DFT results

r2SCAN run on monoclinic Bi₂FeAlO₆ [#7], V_O[0] defect finished: change in net spin moment caused by a single vacancy = 0.00 μ_B
r2SCAN run on monoclinic Ta₃O₆N [#8] finished: modulus of rigidity = 83 GPa, tensile modulus = 220 GPa
HSE06 run on K3CdB5O10 [P21/c] finished: calculated minimum direct energy gap = 5.73 eV, calculated Eg^SOC = 5.67 eV
HSE06+D3 run on Cu3SbS4 [Pmn21] finished: atomic volume = 19 Å3/atom; vs lab value: Cu3SbS4 (I-42m): volume 19.49 Å³/atom (diffraction)